Sn4S3Se (space group Pmm2) by vdW-DF-C09 => computed VBM–CBM gap 0.18 eV; vs experiment: SnS0.75Se0.25 (alloy, orthorhombic, Pnma): smallest direct gap 1.2 eV (film, UV-Vis transmission)